DFT results

With r2SCAN-L, we obtain for ordered Cs0.5Rb0.5AlS2 (space group C2) a hole mass (harmonic mean over directions) of 1.930 m_e and an energy of mixing from RbAlS2 and CsAlS2 in the C2/c structure of 4.243 meV/atom.

With DFT (PBEsol), we obtain for MgCdSeS (space group Pmm2) (-2.25% biaxial strain in the (001) plane) a lowest optical phonon at the zone centre (negative if imaginary) of 32.99 cm⁻¹.

Calculations on MgGa2Se4 (space group R-3m) with M06-SX yield a calculated smallest direct gap of 1.647 eV. In experiments on it, the band gap is 2.2 eV (290 K, optical absorption).

Calculations on Ti2MnVPt4 (space group Cmmm) with SevenNet-l3i5 (machine-learned potential) yield a volume of 15 Å³/atom.

With revTPSS, we obtain for NbS2 (space group P63/mmc) a density of states within about 0.4 eV of the Fermi level of 0.593 states/eV per atom.

With DFT (PBEsol), we obtain for HfNiCuIn (space group F-43m) a bulk modulus of 152 GPa.

Calculations on Ca3Al2As4 (space group C2/c) (under biaxial strain of -2.4% in the (010) plane) with PET-MAD-S 1.6 (machine-learned potential) (remark: without LO-TO splitting) yield a highest zone-center phonon of 384 cm-1.

Calculations on YPd4Ag (space group F-43m) with PET-OMat-S (machine-learned potential) yield a bulk modulus of 122 GPa.

With HISS, we obtain for ordered In0.8Al0.2P0.4Sb0.6 (space group R3m) a volume of 29 Å³/atom.

Calculations on ordered Ga0.5Al0.5As0.75Sb0.25 (space group R3m) with GFN1-xTB (tight binding) yield a volume of 24 Å³/atom.

Calculations on Pd2Cd3 (space group P-3m1) with HISS (remark: without LO-TO splitting) yield a highest zone-center phonon of 175 cm-1.

With WC, we obtain for BiTeS (space group C2/m) (under uniaxial strain of +3.6% in the [010] direction) a calculated band gap of 0.0 eV.

Calculations on HfNi2P2 (space group I4/mmm) with BEEF-vdW (remark: without LO-TO splitting) yield a highest zone-center phonon of 465 cm-1.

Calculations on Fe2Co (space group P-3m1) (under biaxial strain of +3% in the (0001) plane) with PET-OMat-S (machine-learned potential) yield a lowest optical phonon at the zone centre (negative if imaginary) of 174.4 cm⁻¹.

With HSE06 hybrid DFT, we obtain for RbLiSnCl6 (space group P312) (under biaxial strain of -0.8% in the (0001) plane) a calculated band gap of 4.5 eV.

Calculations on Pt2AsP3 (space group P21) with LAK (remark: doubtful) yield a hole mass (harmonic mean over directions) of 0.226 m_e.

Calculations on ordered LiI0.5Br0.5 (space group I-42d) with r2SCAN+D3(BJ)-ATM yield a formation energy of -1.7 eV/atom.

Calculations on Mg2ScPd3 (space group P4/mmm) (under uniaxial strain of -1.5% in the [110] direction) with r2SCAN meta-GGA yield a mean transverse strain of 0.424 %.

With GFN1-xTB (tight binding), we obtain for Zr3SSe5 (space group P3m1) (under biaxial strain of -1% in the (0001) plane) (remark: doubtful: it relaxed to a cell whose proportions differ from the given one's by over 8%) a volume of 24 Å³/atom.

Calculations on CuAgHgSnS4 (space group I-4) (under biaxial strain of +2.25% in the (001) plane) with r2SCAN meta-GGA yield a strain normal to the (001) plane of -3.369 %.

With TM, we obtain for WTi2TaC4 (space group R3m) (remark: doubtful: it includes the strain energy of another functional's geometry) a formation energy of -0.7 eV/atom.

Calculations on WReS3Se (space group P3m1) with r2SCAN+D3(BJ) yield a formation energy of -0.6 eV/atom.

Calculations on GaAl2BN4 (space group I-42m) (P = 6 GPa) with r2SCAN meta-GGA yield a volume of 9 Å³/atom.

Calculations on Li2Tl2STeSe2 (space group P1) with DFT (PBEsol) yield a bulk modulus of 30 GPa.

Calculations on SrMg2P2O8 (space group R-3) with r2SCAN+D4 yield a lowest optical phonon at the zone centre (negative if imaginary) of 92.08 cm⁻¹, a mean electronic relative permittivity of 2.750, a long-wavelength refractive index (mean over directions) of 1.658 and a birefringence (extraordinary less ordinary index) of -0.002.

Calculations on AlB2-type YSi2 (under uniaxial strain of +1.2% in the [1-100] direction) with r2SCAN+rVV10 yield a density of states within about 0.2 eV of the Fermi level of 0.534 states/eV per atom, a mean Fermi velocity of 7.329 10⁵ m/s and a uniaxial stress, positive in tension of -2.378 GPa.

With AM05+SOC, we obtain for CaRuPb2O6 (space group R-3) a density of states within about 0.2 eV of the Fermi level of 0.428 states/eV per atom, a largest spin moment on one atom of 0.883 μB and a largest orbital moment on one atom, in size of 0.045 μB.

With RS-DDH, we obtain for ThO2 (space group Fm-3m) (-1.5% uniaxial strain along [111]) a calculated band gap of 6.6 eV. Experimentally, unstrained ThO2 (fluorite (cubic), Fm-3m) has a band gap of 5.4 eV (single crystal, spectroscopic ellipsometry).

Calculations on Sr2YScNi4Zn2 (space group C222) with DFT (PBEsol) yield a density of states within about 0.2 eV of the Fermi level of 0.637 states/eV per atom, a shear modulus (Hill average) of 26.34 GPa, a Young's modulus (Hill average) of 70.47 GPa, a Poisson's ratio (Hill average) of 0.338, a longitudinal speed of sound in a polycrystal of 4.291 km/s and a transverse speed of sound in a polycrystal of 2.125 km/s.

Calculations on In2Al3As4Sb (space group R3m) with r2SCAN meta-GGA yield a hole mass (harmonic mean over directions) of 0.201 m_e.

Calculations on MgTiIrZn (space group F-43m) with HSE06 hybrid DFT (remark: without LO-TO splitting) yield a highest zone-center phonon of 317 cm-1.

With r2SCAN+D4, we obtain for CuZnAs (space group P63mc) a calculated band gap of 0.0 eV.